[LAK] hexagonal MnFeGe, +3% uniaxial strain along [1-100]: net magnetic moment μ = 1.82 μB/atom
[GLLB-SC] monoclinic Hf4ZrTiN4O6 [Cm], at 4 GPa: theoretical minimum direct energy gap = 4.015 eV
[LDA (VWN)] B2 TiAu, at 2.5 GPa (remark: doubtful): net magnetic moment μ = 0.03 μB/atom
[HSE12s] orthorhombic CdHg2Zn2S5 [C222_1], on the lattice of MgHg2Zn2S5: theoretical Eg = 1.64 eV
[HSE03] trigonal Mg4SnSiO8 [P3m1], -1% uniaxial strain along [1-100]: theoretical minimum direct energy gap = 4.517 eV
[SCAN] tetragonal Pt5CuP [P4/mmm]: D(E) averaged from about 0.2 eV below to about 0.2 eV above EF = 0.748 states/eV per atom
[PET-OMat-S (machine-learned potential)] tetragonal Ti4CoHg3 [P4/mmm], on the lattice of Ti4CoZn3: elastic modulus C44 = 2.24 GPa, ν (Hill average) = 0.467
[rev-vdW-DF2] monoclinic W3MoSe4Te4 [Cm], -1% uniaxial strain along [100] (remark: doubtful): electron band mass = 0.53 mₑ
[r²SCAN] monoclinic ordered In0.8Al0.2N [Cm], -1.5% biaxial strain in the (001) plane: unit-cell parameter a = 11.26 Å, b lattice parameter = 3.380 Å, c = 8.475 Å, crystallographic density Dx = 6.493 g/cm3, mean nearest-neighbour (NN) spacing = 2.044 Å, shortest In nearest-neighbour distance = 2.138 Å
[PET-OMat-S (machine-learned potential)] cubic scandium phosphide [Pm-3m]: mean atomic volume = 17.7 Å3/atom; vs measured: ScP (Fm-3m): volume = 18.74 Å³/atom (diffraction)
[PET-OMat-S (machine-learned potential)] tetragonal Sr2CoO2ClI [I4mm]: G_Hill = 19.07 GPa, polycrystalline Young's modulus (Hill) = 48.32 GPa, elastic modulus C11 = 102.2 GPa, elastic modulus C12 = 53.33 GPa, elastic modulus C13 = 15.03 GPa, elastic modulus C33 = 26.70 GPa
[rVV10] monoclinic C6H4S4 [P2_1/c], at 3 GPa: mean atomic volume = 11.9 Å3/atom; vs measured: C6H4S4 (P21/c) at ambient pressure: volume = 13.96 Å³/atom (150 K, diffraction)
[r²SCAN] tetragonal CaLaIr4As4 [P4/mmm], +3% biaxial strain in the (001) plane: strain component in the direction normal to (001) = -3.839 %
[LDA] tetragonal carbon diselenide [P4_2/mnm], at 3 GPa: mean atomic volume = 22.5 Å3/atom
[HSE] cubic Zn4GeSb3 [Pm-3m], on the lattice of Au4GeSb3: theoretical Eg = 0.00 eV
[r²SCAN] tetragonal Mg5PdIn2 [I4/mmm], -1% biaxial strain in the (001) plane: mean atomic volume = 19.9 Å3/atom
[HSE] ScTaCo4Ga2 [P-6m2]: theoretical Eg = 0.00 eV
[MACE-MPA-0 (machine-learned potential)] tetragonal SbGaO2Se [P4mm], -1.5% biaxial strain in the (001) plane: mean atomic volume = 16.7 Å3/atom
[HSE] FeGaO3 [P63/mmc], spins parallel: largest local spin magnetic moment μ_spin = 4.257 Bohr magnetons; vs measured: FeGaO3 (Pna21): ordered moment = 4.5 μB (for Fe, Fe2 site)
[HSE] hexagonal Ti6Ge2Si [P-62m] (remark: without LO-TO splitting): ω_max(Γ) = 486 1/cm
[MACE-MPA-0 (machine-learned potential)] tetragonal MnPd5P [P4/mmm]: K0 = 151 GPa
[GGA-PBEsol] cubic titanium [Fm-3m]: unit-cell parameter a = 4.052 Å, crystallographic density Dx = 4.780 g/cm3, mean nearest-neighbour (NN) spacing = 2.865 Å; vs measured: Ti (P63/mmc): density = 4.5 g/cm³ (298 K); Ti (fcc, Fm-3m): a = 4.116 Å (film, nanostructure, nanocrystalline, ECR plasma sputtered on NaCl, X-ray and electron diffraction)
[r²SCAN] Li2MgSiS4 [I-4], +2% biaxial strain in the (001) plane, other dimensions held (remark: doubtful): hole effective mass (harmonic mean over directions) = 1.406 mₑ
[HLE17] VCrPt2 [P4/mmm] (remark: doubtful: the run may have ended in a false, metastable or unconverged electronic or spin state): net magnetic moment μ = 1.29 μB/atom